{"formula": "MnIn36Te18Se17", "sg": "P3m1", "xc": "r2SCAN+rVV10", "bulk modulus [GPa]": 28}
{"formula": "NbReSi", "sg": "P-62m", "xc": "r²SCAN", "density [g/cm³]": 11.45, "energy above competing phases [meV/atom]": 9, "cohesive energy [eV/atom]": 6.78, "states at Fermi level [per eV per atom]": 0.70}
{"formula": "CaPdF4", "sg": "I4/mcm", "xc": "r²SCAN", "net magnetic moment [μB/atom]": 0.00}
{"formula": "GaAl2As3", "sg": "Cc", "xc": "HSE06 with spin-orbit coupling where it matters, at 300 K", "density-of-states mass of the holes in HSE06 [mₑ]": 0.68}
{"formula": "NaAl12", "sg": "I4/mmm", "xc": "r²SCAN", "volume [Å³/atom]": 17.6}
{"formula": "Bi4GeS7", "sg": "P-3m1", "case": "Na_Ge", "xc": "the study of a defect in DD-RSH-CAM (with r2SCAN+rVV10's lattice and size correction)", "defect's acceptor level by DD-RSH-CAM, above the valence-band top [eV]": 0.53, "defect's deepest level by DD-RSH-CAM, from the nearer band edge [eV]": 0.51}
{"formula": "wolframite-type ScNbO4", "sg": "P2/c", "case": "As_i", "xc": "r²SCAN", "remark": "with one Nb atom pushed out of its site", "volume that one added As atom takes up [Å³]": 23.0}
{"formula": "orthorhombic MgGeN2", "sg": "Pna21", "case": "atoms: as cut", "xc": "DD-RSH-CAM", "computed band gap by DD-RSH-CAM [eV]": 4.89, "experiment": "MgGeN2 (Pna21): band gap 4.28 eV (film, optical transmittance)"}
{"formula": "Sc2Zr3N4", "sg": "P-3m1", "case": "F_i", "xc": "r²SCAN", "remark": "with one N atom pushed out of its site, with the framework broken", "binding energy of one added F atom [eV]": 4.66}
{"formula": "V6PtGe", "sg": "Pm-3", "xc": "OFR2", "volume [Å³/atom]": 13.3}
{"formula": "Al2BiP", "sg": "I-42d", "xc": "r2SCAN+rVV10", "density [g/cm³]": 4.81, "energy above competing phases [meV/atom]": 66, "cohesive energy [eV/atom]": 3.69}
{"formula": "KZn4P3", "sg": "R-3m", "xc": "DD-r2SCANH with spin-orbit coupling", "computed band gap [eV]": 1.27}
{"formula": "Mg4ZnO5", "sg": "C2/m", "xc": "HSE", "computed least direct gap [eV]": 5.78, "density [g/cm³]": 4.30, "energy above competing phases [meV/atom]": 24}
{"formula": "Sr2La2CoFeO8", "sg": "Pm", "xc": "r2SCAN+U", "formation energy [eV/atom]": -2.81}
{"formula": "LiAcN(110) slab", "sg": "P4/nmm", "xc": "RPBE", "adsorption energy of C by RPBE [eV]": 2.84}
{"formula": "Ba2NdTaO6", "sg": "Fm-3m", "xc": "r²SCAN", "remark": "4f moments left out", "net magnetic moment [μB/atom]": 0.00}
{"formula": "CrGe3S8F48", "sg": "C2/m", "xc": "HSE", "computed band gap [eV]": 3.43}
{"formula": "CsAuTe", "sg": "Pmma", "case": "(001) surface", "xc": "r2SCAN+rVV10", "ionization energy [eV]": 3.62}
{"formula": "delta′-Ti2N", "sg": "I41/amd", "xc": "r²SCAN", "volume [Å³/atom]": 12.6, "experiment": "volume 12.58 Å³/atom (diffraction)"}
{"formula": "TbMn4Si2", "sg": "P42/mnm", "xc": "r²SCAN", "mean energy of a set of vacancies [eV]": 2.05}
{"formula": "ScGe", "sg": "Cmcm", "case": "(010) surface", "xc": "r²SCAN", "work function [eV]": 2.78}
{"formula": "Y4CoGa12", "sg": "Im-3m", "case": "C_i", "xc": "r²SCAN", "binding energy of one added C atom [eV]": -2.31, "volume that one added C atom takes up [Å³]": 12.1, "change of the cell's net moment with one C atom added [μB]": 0.00}
{"formula": "Sc3IrO6", "sg": "R-3", "xc": "HSE", "computed band gap [eV]": 3.87}
{"formula": "CsCl-type YSb(321) slab", "sg": "Pm-3m", "xc": "r2SCAN+rVV10", "surface energy [J/m2]": 0.47}
{"formula": "SrAu4Cd2(112) slab", "sg": "I4/mmm", "xc": "r²SCAN", "surface energy [J/m2]": 0.80}
{"formula": "MgHgSi2P4(102) slab", "sg": "I-4", "xc": "r2SCAN+rVV10", "surface energy [J/m2]": 0.97}
{"formula": "Fe5Ni7", "sg": "C2/m", "xc": "r²SCAN", "shear modulus [GPa]": 67, "Young's modulus [GPa]": 181}
{"formula": "AuTl2Sn3", "sg": "P-3m1", "xc": "r²SCAN", "formation energy [eV/atom]": 0.06}
{"formula": "V3GaN", "sg": "Cmcm", "case": "spin-paired calculation", "xc": "r²SCAN", "bulk modulus [GPa]": 203}
{"formula": "Cs2ZnTe2", "sg": "Ibam", "xc": "r²SCAN", "formation energy [eV/atom]": -1.09}
{"formula": "Ra3Sb4", "sg": "Fdd2", "xc": "r2SCAN+rVV10", "volume [Å³/atom]": 42.7}
{"formula": "Pb2Te3", "sg": "C2/c", "xc": "r2SCAN+rVV10", "net magnetic moment [μB/atom]": 0.00}